Within r2SCAN meta-GGA, a neutral Ag vacancy defect (site 2 of 3) in Sc6IrAg5 (Immm, #71) (simulation box of 24 atoms) is found to have an average outward displacement of the defect's nearest neighbors of -0.017 Å and a maximum change in position of a host atom of 0.093 Å.
Sr2CaZn3Sn4 (C222, #21) was studied in r2SCAN+rVV10, where its density of states N(E) averaged over approximately EF ± 0.4 eV equals 0.242 states/eV per atom.
InAl2AsSb2 (Imm2, #44) was studied in DFT (PBEsol), where its lowest ω_opt(Γ) (< 0 if imaginary) equals 55.81 cm-1.
Within r2SCAN+SOC, an Y-for-Ti substitution in C15 TiCo2 (Fd-3m, #227) (1 of 8 replaced) is found to have a substitution energy E_sub of 0.92 eV.
An Al-for-Sb substitution in famatinite Cu3SbS4 (I-42m, #121) (1 of 4 replaced) was studied in r2SCAN meta-GGA, where its density of states N(E) averaged over approximately EF ± 0.4 eV equals 0.401 states/eV per atom.
Within DFT (PBEsol), a (110)-oriented surface of MgSn2 (C2/m, #12) (thickness t = 9.2 Å) is found to have a work function of 3.85 eV.
Within r2SCAN meta-GGA, an Ir-for-Pd substitution in Cs2PdSb2 (C2/c, #15) (1 of 6 replaced) is found to have a net spin magnetic moment per cell of 1 μ_B and a max. atomic spin moment ms of 0.604 μ_B.
Cu substituting for Ag in Ru6IrAg (P4/mmm) (1 in 4) was studied in DFT (PBEsol), where its substitution energy E_sub equals -0.78 eV.
Within HSE06 hybrid DFT, a (10-10)-oriented surface of rhombohedral sodium azide (thickness t = 6.3 Å) is found to have a calculated minimum direct band gap of 3.650 eV.
The (110) surface of WCu4Al3 (P4/mmm) (7.8 Å film) was studied in DFT (PBEsol), where its work function equals 4.49 eV.
The (001) surface of Pd6Al5 (Immm) (19.3 Å film) was studied in r2SCAN meta-GGA, where its ⟨dNN⟩ equals 2.574 Å, its z_max − z_min of the slab's atomic positions equals 17.27 Å and its closest atom–atom distance equals 2.489 Å.
Within DFT (PBEsol), Mg3Zn8Al (R3m, #160) is found to have a density of states N(E) averaged over approximately EF ± 0.4 eV of 0.299 states/eV per atom.
Within PET-OMat-S (machine-learned potential), BaLa2Co (R-3m, #166) (remark: without LO-TO splitting) is found to have a maximum zone-center phonon frequency (no LO-TO splitting) of 147 cm-1.
Within BEEF-vdW, Y2Cu2GeSn (P3m1, #156) (remark: doubtful) is found to have a density of states N(E) averaged over approximately EF ± 0.4 eV of 0.217 states/eV per atom.
Within SCAN+rVV10, a sheet of FeTa2S6 (C2/m) (2 layers) is found to have a density of states N(E) averaged over approximately EF ± 0.2 eV of 0.149 states/eV per atom, a spin polarisation in the vicinity of the Fermi level of -22.17 % and a max. atomic spin moment ms of 2.356 μ_B.
Se substituting for N in MnN (Fm-3m) (1 in 16) was studied in HSE06 hybrid DFT (remark: not the ground state; doubtful: it includes the strain energy of another functional's geometry), where its substitution energy E_sub equals 2.65 eV.
A (110)-oriented surface of Au5AgZn4 (P4/mmm, #123) (thickness t = 6.4 Å) was studied in r2SCAN meta-GGA, where its density of states N(E) averaged over approximately EF ± 0.2 eV equals 0.293 states/eV per atom.
Within r2SCAN meta-GGA, a neutral As interstitial in InGa4AsSb4 (Cm, #8) (simulation box of 30 atoms) is found to have a maximum change in position of a host atom of 0.776 Å.
Mn4PdPtNi6 (C2/m) was studied in MACE-MPA-0 (machine-learned potential), where its shear modulus (VRH average) equals 74.40 GPa, its VRH-averaged elastic modulus E equals 192.1 GPa, its highest Gamma-point phonon wavenumber of the calculated cell equals 258.2 cm-1, its ΔH_mix relative to Mn2PtNi3 (Cmmm) and Mn2PdNi3 (Cmmm) equals -1.356 meV/atom, its Poisson's ratio (Voigt–Reuss–Hill average) equals 0.291 and its polycrystalline longitudinal sound velocity equals 5.162 km/s.
A neutral Co antisite on the Ni site in MgCoNi2C (P4/mmm, #123) (simulation box of 30 atoms) was studied in AM05, where its density of states N(E) averaged over approximately EF ± 0.4 eV equals 0.671 states/eV per atom.
A film, in (010) orientation, of Ni3AsS (approximately 13 Å thick, indexed in the ordered unit cell, with Te on the outermost S sites) was studied in r2SCAN meta-GGA, where its density of states N(E) averaged over approximately EF ± 0.2 eV equals 0.670 states/eV per atom.
Within r2SCAN meta-GGA, Heusler ZrNi2Ga (Fm-3m, #225) is found to have a cell volume per atom of 13.9 Å³ per atom. When it is measured, the volume is 14.21 Å³/atom (diffraction).
Neutral interstitial F in RuAgBi2O6 (R3, #146) (simulation box of 30 atoms) was studied in HSE06 hybrid DFT, where its calculated largest energy gap near the Fermi level equals 0.590 eV, its calculated HOMO-LUMO gap equals 0.097 eV, its net spin magnetic moment per cell equals 8 μ_B and its max. atomic spin moment ms equals 1.704 μ_B.
Within TASK, a neutral Al antisite on the Rh site in Hf2RhAl3 (R-3m, #166) (simulation box of 24 atoms) is found to have a density of states N(E) averaged over approximately EF ± 0.4 eV of 0.571 states/eV per atom.